Computed values

At the r2SCAN level, Ag3TlHfS4 in No. 215 shows a volume of 27 Å³ per atom.

According to r2SCAN+D3(BJ), GaB3N4 in Imm2 has a mean electron effective mass of 0.61 electron masses.

According to CHGNet 0.3.0 (machine-learned potential), CaSnO3 (calcium metastannate) in No. 148 (-3% equibiaxial strain in (0001)) has an energy relative to the unstrained cell of 15.80 meV/atom and a mean in-plane stress, positive in tension of -6.151 GPa.

At the r2SCAN+rVV10 level, ScSb3Se6 in No. 166 (-1% equibiaxial strain in (0001)) (remark: doubtful: the gap is so narrow that the bands may be crossed or inverted) shows a calculated smallest direct gap of 0.145 eV.

At the PBE0 level, rutile-type zirconium oxide shows a calculated smallest direct gap of 6.047 eV. Measurements on ZrO2 (monoclinic, P21/c) find a smallest direct gap of 5.3 eV (electron energy loss spectroscopy).

According to PET-OMat-S (machine-learned potential), In3GaAl4SbAs7 in No. 6 (+1.2% equibiaxial strain in (100)) has an energy relative to the unstrained cell of 2.223 meV/atom and a mean in-plane stress, positive in tension of 1.124 GPa.

According to HSE06, Ca2BiI in No. 166 (lattice parameters set to Sr2BiI values) has a mean electron effective mass of 0.17 electron masses.

According to SevenNet-l3i5 (machine-learned potential), Ti6W5Rh in No. 71 has a formation energy of -0.3 eV per atom.

According to PBEsol, WMo8 in No. 139 has a lowest optical phonon at the zone centre (negative if imaginary) of 126.0 cm⁻¹.

At the r2SCAN level, Ga5N2As2Sb in No. 160 shows a density of 5.638 g/cm³, a mean distance to the nearest neighbour of 2.183 Å, a lattice constant a of 3.756 Å, a lattice constant c of 46.88 Å and a mean distance from the Ga site to its first shell of neighbours of 2.275 Å.

According to MACE-MPA-0 (machine-learned potential), TiRu3CN3 in No. 156 has a formation energy of 0.0 eV per atom.

At the PET-OMat-S (machine-learned potential) level, Ba2SrLu4O9 in R32 (at 5 GPa) shows a volume of 15 Å³ per atom.

At the WC level, InI (indium monoiodide) in No. 225 shows a volume of 39 Å³ per atom. In experiments on InI (Cmcm), the volume is 37.20 Å³/atom (diffraction).

According to AM05, La6C2InSb in No. 225 has a calculated band gap of 0.0 eV.

At the r2SCAN level, GaAl2BAs4 in No. 44 shows a density of 4.337 g/cm³, a mean distance to the nearest neighbour of 2.252 Å, a lattice constant a of 4.008 Å, a lattice constant b of 12.83 Å, a lattice constant c of 6.467 Å and a mean distance from the As site to its first shell of neighbours of 2.316 Å.

At the GW (G0W0 from r2SCAN) level, Na2H4InO4F in No. 129 shows a calculated smallest direct gap of 6.308 eV.